Calculated properties

Task: estimate the PBEsol result for Si2C3 in R3m.
Answer: density of states N(E) averaged over approximately EF ± 0.2 eV 0.099 states/eV per atom

Q: What does RPBE give for Cu₃Al₂ in C2/m (biaxially strained by +0.5% in the (001) plane)?
A: The density of states N(E) averaged over approximately EF ± 0.2 eV is 0.209 states/eV per atom, the energy difference ΔE with respect to the unstrained lattice is 0.222 meV per atom and the mean in-plane stress σ∥ (positive = tensile) is 0.499 GPa.

Q: What does LDA give for IrCu₂Al₃ in Fmm2 (pressure: 6 GPa)?
A: The density of states N(E) averaged over approximately EF ± 0.2 eV is 0.317 states/eV per atom.

Task: estimate the r²SCAN result for Ti₃Nb₃SnSb in R3.
Answer: density of states N(E) averaged over approximately EF ± 0.2 eV 1.274 states/eV per atom

Task: estimate the r²SCAN result for SnGe₉ in Imm2 (uniaxial strain ∥ [001]: +1.6%).
Answer: density of states N(E) averaged over approximately EF ± 0.2 eV 0.013 states/eV per atom

Task: estimate the PBE+SOC result for InNaO in P4/mmm ((001) plane strained biaxially by +1.5%, remaining dimensions unchanged).
Answer: density of states N(E) averaged over approximately EF ± 0.2 eV 0.221 states/eV per atom and average electron speed at the Fermi level 5.079 10⁵ m/s

Q: What does PBE give for NaCl-type hafnium carbide (biaxially strained by +3% in the (110) plane)?
A: The density of states N(E) averaged over approximately EF ± 0.2 eV is 0.142 states/eV per atom, the energy difference ΔE with respect to the unstrained lattice is 34.33 meV per atom and the mean in-plane stress σ∥ (positive = tensile) is 14.35 GPa.

Q: What does RPBE give for a two-dimensional crystal of HfVS₄ (+1% in-plane biaxial strain)?
A: The density of states N(E) averaged over approximately EF ± 0.2 eV is 0.509 states/eV per atom, the electron spin polarization in an energy window around EF is 96.97 %, the largest single-site spin moment (m_max) is 1.271 Bohr magnetons, the energy difference ΔE with respect to the unstrained lattice is 1.907 meV per atom and the mean in-plane 2D stress (positive = tensile) is 0.846 N/m.

Q: What does PBEsol give for molybdenum iron boride in P4/mbm (uniaxial strain ∥ [100]: +1%)?
A: The density of states N(E) averaged over approximately EF ± 0.2 eV is 0.539 states/eV per atom, the electron spin polarization in an energy window around EF is -32.21 %, the largest single-site spin moment (m_max) is 1.607 Bohr magnetons, the energy difference ΔE with respect to the unstrained lattice is 1.056 meV per atom and the uniaxial normal stress (compression negative) is 3.315 GPa.

Q: What does PBEsol give for Hf3Zr2N5 in Immm (-1.5% uniaxial strain along [010])?
A: The density of states N(E) averaged over approximately EF ± 0.2 eV is 0.288 states/eV per atom, the energy difference ΔE with respect to the unstrained lattice is 4.803 meV per atom and the uniaxial normal stress (compression negative) is -9.296 GPa.

Q: What does revPBE give for PdNi₃ in P4/mmm?
A: The density of states N(E) averaged over approximately EF ± 0.2 eV is 1.739 states/eV per atom, the electron spin polarization in an energy window around EF is -79.46 % and the largest single-site spin moment (m_max) is 0.758 Bohr magnetons.

Task: estimate the PBE result for AlMoN₂ in P-3m1.
Answer: density of states N(E) averaged over approximately EF ± 0.2 eV 0.291 states/eV per atom and average electron speed at the Fermi level 6.336 10⁵ m/s

Q: What does PBE give for B1 gallium arsenide?
A: The density of states N(E) averaged over approximately EF ± 0.2 eV is 0.586 states/eV per atom, the average electron speed at the Fermi level is 9.229 10⁵ m/s and the relative energy vs. the sphalerite-type polymorph is 329.1 meV per atom.

Task: estimate the r²SCAN result for CsNO in Amm2.
Answer: density of states N(E) averaged over approximately EF ± 0.2 eV 1.386 states/eV per atom and average electron speed at the Fermi level 1.771 10⁵ m/s

Q: What does LDA give for niobium in Im-3m?
A: The density of states N(E) averaged over approximately EF ± 0.2 eV is 1.439 states/eV per atom, the average electron speed at the Fermi level is 5.883 10⁵ m/s, the Hill-averaged shear modulus GH is 30.00 GPa, the Young's modulus (Voigt–Reuss–Hill average) is 85.65 GPa, the elastic modulus C11 is 283.8 GPa and the elastic modulus C12 is 152.5 GPa.
Experimentally, it has a shear modulus of 37 GPa, a Young's modulus of 100 GPa (bcc), a C11 of 246 GPa (single crystal, 298 K, adiabatic) and a C12 of 134 GPa (single crystal, 300 K).

Task: estimate the PBE result for Ti2PtNiSi4 in Pm (-0.5% biaxial strain in the (010) plane).
Answer: density of states N(E) averaged over approximately EF ± 0.2 eV 0.602 states/eV per atom, energy difference ΔE with respect to the unstrained lattice 0.446 meV per atom and mean in-plane stress σ∥ (positive = tensile) -1.091 GPa

Task: estimate the PBEsol result for Zr4Si3Ge in P2/m.
Answer: density of states N(E) averaged over approximately EF ± 0.2 eV 0.423 states/eV per atom

Q: What does PBE give for MgSnO2 in R-3m (on the lattice of MgZnO2)?
A: The density of states N(E) averaged over approximately EF ± 0.2 eV is 0.148 states/eV per atom.

Q: What does LAK give for manganese germanium nitride in P3m1 (remark: not the ground state)?
A: The density of states N(E) averaged over approximately EF ± 0.2 eV is 0.343 states/eV per atom, the average electron speed at the Fermi level is 2.813 10⁵ m/s, the electron spin polarization in an energy window around EF is -34.33 % and the largest single-site spin moment (m_max) is 4.032 Bohr magnetons.
When MnGeN2 (phase not stated) is measured, the ordered moment is 4.8 μB (for Mn, 4.2 K).

Task: estimate the PBEsol result for InWO₃ in Pm-3m (+1.5% [001] uniaxial strain, lateral dimensions fixed) (remark: doubtful).
Answer: density of states N(E) averaged over approximately EF ± 0.2 eV 0.242 states/eV per atom

Task: estimate the PBE result for LaMnCuGe₂ in I-4m2.
Answer: density of states N(E) averaged over approximately EF ± 0.2 eV 0.518 states/eV per atom, electron spin polarization in an energy window around EF -30.50 % and largest single-site spin moment (m_max) 3.328 Bohr magnetons

Task: estimate the LDA result for tetragonal zirconium trialuminide.
Answer: density of states N(E) averaged over approximately EF ± 0.2 eV 0.271 states/eV per atom

Q: What does r²SCAN give for LiVNBr in P-6m2 (pressure: 4 GPa)?
A: The density of states N(E) averaged over approximately EF ± 0.2 eV is 0.220 states/eV per atom, the electron spin polarization in an energy window around EF is 85.66 % and the largest single-site spin moment (m_max) is 1.041 Bohr magnetons.

Q: What does PBE give for tetrairon nitride in Pm-3m?
A: The density of states N(E) averaged over approximately EF ± 0.2 eV is 1.010 states/eV per atom, the electron spin polarization in an energy window around EF is -56.81 % and the largest single-site spin moment (m_max) is 2.948 Bohr magnetons.
In experiments on it, the ordered moment is 2.98 μB (E2_1 cubic, for Fe, 1a site).

Q: What does PBE give for W₅Mo₂ in Fmmm (biaxially strained by -3% in the (001) plane)?
A: The density of states N(E) averaged over approximately EF ± 0.2 eV is 0.488 states/eV per atom, the energy difference ΔE with respect to the unstrained lattice is 53.02 meV per atom and the mean in-plane stress σ∥ (positive = tensile) is -18.30 GPa.

Task: estimate the r²SCAN result for Ti₂NbN₃ in P-3m1.
Answer: density of states N(E) averaged over approximately EF ± 0.2 eV 0.429 states/eV per atom

Q: What does PBE give for Fe₃RhN in Pm-3m ((111) plane strained biaxially by +1.6%, remaining dimensions unchanged)?
A: The density of states N(E) averaged over approximately EF ± 0.2 eV is 1.110 states/eV per atom, the electron spin polarization in an energy window around EF is -11.86 % and the largest single-site spin moment (m_max) is 2.308 Bohr magnetons.

Q: What does r2SCAN+rVV10 give for SnCdZnO₃ in Imm2?
A: The density of states N(E) averaged over approximately EF ± 0.2 eV is 0.114 states/eV per atom.

Task: estimate the PBE result for a two-dimensional crystal of WVS₂Te₂ (+1.5% in-plane biaxial strain).
Answer: density of states N(E) averaged over approximately EF ± 0.2 eV 0.559 states/eV per atom, largest single-site spin moment (m_max) 0.001 Bohr magnetons, energy difference ΔE with respect to the unstrained lattice 4.833 meV per atom and mean in-plane 2D stress (positive = tensile) 1.593 N/m

Q: What does PBE give for Cd₂TiMnO₆ in P4/mmm (remark: doubtful)?
A: The density of states N(E) averaged over approximately EF ± 0.2 eV is 0.085 states/eV per atom and the electron spin polarization in an energy window around EF is 33.78 %.

Q: What does PBE give for Ni in Fm-3m?
A: The density of states N(E) averaged over approximately EF ± 0.2 eV is 1.682 states/eV per atom, the average electron speed at the Fermi level is 2.784 10⁵ m/s, the electron spin polarization in an energy window around EF is -79.31 %, the Hill-averaged shear modulus GH is 92.98 GPa, the Young's modulus (Voigt–Reuss–Hill average) is 240.8 GPa and the elastic modulus C11 is 271.6 GPa.
When Ni (Fm-3m) is measured, the shear modulus is 80 GPa, the Young's modulus is 205 GPa (bulk) and the C11 is 245 GPa (fcc).

Q: What does PBEsol give for Zr₆FeTe₂ in P-62m (uniaxial strain ∥ [1-100]: +1.5%)?
A: The density of states N(E) averaged over approximately EF ± 0.2 eV is 0.799 states/eV per atom and the energy difference ΔE with respect to the unstrained lattice is 2.216 meV per atom.